Calculated properties

monoclinic MgZnGe2O6 (C2/c) by r²SCAN (remark: doubtful) => hole mass (harmonic mean over directions) 2.377 m_e
CrWN2 (Pmm2) by r²SCAN => volume 9.2 Å³/atom
GaSbBr6, isolated sheet, +6% biaxial strain in its plane by GGA-PBE => calculated band gap 2.29 eV
orthorhombic SnSi5C4Ge2 (Pmm2) by GGA-PBEsol => calculated band gap 0.00 eV
monoclinic NbAsP (Cm), -2.25% uniaxial strain along [010] by SevenNet-0 (machine-learned potential) => energy relative to the unstrained cell 2.030 meV/atom, uniaxial stress, positive in tension -1.627 GPa
BaAgAs (P63/mmc) by GGA-PBEsol => lattice constant a 4.571 Å, lattice constant c 8.926 Å, density 6.582 g/cm³, mean distance to the nearest neighbour 2.912 Å; vs experimental value: a = 4.613 Å (X-ray diffraction)
Ti4N4Cl3Br, isolated sheet by GGA-PBEsol => mean in-plane Young's modulus of the sheet 155.9 N/m
h-BN (P63/mmc), +2% uniaxial strain along [1-100], other dimensions held by r2SCAN+rVV10 => calculated smallest direct gap 4.023 eV; vs experimental value: BN (hexagonal (h-BN), P63/mmc): smallest direct gap 6.4 eV (film, 300 K, photocurrent spectroscopy)
NiCu (Pm-3m) by GGA-PBE (remark: doubtful: it includes the strain energy of another functional's geometry) => energy of formation 0.12 eV/atom
trigonal Sc2AlN3 (P-3m1), +0.8% uniaxial strain along [0001] by GW (G₀W₀@PBE) => calculated smallest direct gap 2.924 eV
hexagonal Ga3V3N8 (P-6), -1.5% uniaxial strain along [0001] by GGA-PBEsol => mean transverse strain 0.464 %
cubic RuIr (Pm-3m) by CHGNet 0.3.0 (machine-learned potential) => volume 14.6 Å³/atom
monoclinic Ga2PAs (Cm) by PET-OMat-S+D3(BJ) (machine-learned potential) => shear modulus (Hill average) 44.11 GPa, Young's modulus (Hill average) 110.5 GPa, Poisson's ratio (Hill average) 0.252, Vickers hardness (empirical estimate) 6.661 GPa, longitudinal speed of sound in a polycrystal 5.302 km/s, transverse speed of sound in a polycrystal 3.052 km/s
trigonal Ti4Al2CO (P-3m1) by GGA-PBE => calculated band gap 0.00 eV
tetragonal Zn2TeSe (P-4m2), -0.5% biaxial strain in the (100) plane by RPBE => calculated band gap 0.96 eV; vs experimental value: unstrained ZnSe0.5Te0.5 (alloy, F-43m): band gap 2.3 eV
hexagonal Cs3Cl2Br (P-6m2) by GGA-PBE => density 3.298 g/cm³, mean distance to the nearest neighbour 3.573 Å, lattice constant a 4.919 Å, lattice constant c 13.20 Å, mean distance from the Cs site to its 6 nearest neighbours 3.593 Å
CsCl-type ThBi by GGA-PBEsol (remark: without LO-TO splitting) => top optical phonon 105 cm-1
tetragonal CdF2 (cadmium difluoride) (P4_2/mnm) by DFT-LDA => calculated smallest direct gap 2.530 eV; vs experimental value: CdF2 (Fm-3m): smallest direct gap 8.4 eV
orthorhombic Fe3Rh4In (Pmmm) by r²SCAN => density of states at the Fermi level 0.745 states/eV per atom, spin polarisation near the Fermi level -77.21 %, largest spin moment on one atom 3.440 μB
Hf2Sn2PtSe10 (P3m1) by rev-vdW-DF2 => energy of formation -0.74 eV/atom
LaGa6 (P4/nbm) by GGA-PBEsol => density of states within about 0.4 eV of the Fermi level 0.232 states/eV per atom
Sn7Si (P3m1), +1.5% biaxial strain in the (10-10) plane, other dimensions held by GGA-PBE => energy relative to the unstrained cell 4.436 meV/atom, mean in-plane stress, positive in tension 1.343 GPa
rhombohedral Li2TaNbO6 (R3), -1% biaxial strain in the (0001) plane by SevenNet-0 (machine-learned potential) => energy relative to the unstrained cell 1.304 meV/atom, mean in-plane stress, positive in tension -1.946 GPa
GaAlBi2 (P3m1), -1.5% uniaxial strain along [0001] by PET-OMat-S (machine-learned potential) => energy relative to the unstrained cell 1.490 meV/atom, uniaxial stress, positive in tension -0.979 GPa
hexagonal InSn (P6_3/mmc) by revPBE => energy of formation 0.11 eV/atom
cubic La3Mg (Pm-3m) by DFT-LDA => bulk modulus 35 GPa
trigonal AgSbSe2 (silver antimony diselenide) (P3m1), at 4 GPa by AM05 => volume 26.8 Å³/atom
hcp Rh (P63/mmc), at 1.5 GPa by r²SCAN => volume 13.7 Å³/atom; vs experimental value: Rh (Fm-3m) at ambient pressure: volume 13.75 Å³/atom (diffraction)
orthorhombic Zn2CrMn2O8 (Pmn2_1) by PBE+U => energy of formation -1.88 eV/atom
rhombohedral VO (vanadium(II) oxide) (R-3m) by mBJ => largest spin moment on one atom 2.451 μB
rhombohedral HfZr4CN4 (R3m), -3% biaxial strain in the (0001) plane by optB86b-vdW => density of states within about 0.2 eV of the Fermi level 0.299 states/eV per atom
Tl2O (dithallium oxide), isolated sheet, +1.5% biaxial strain in its plane by r²SCAN => ionization energy 4.98 eV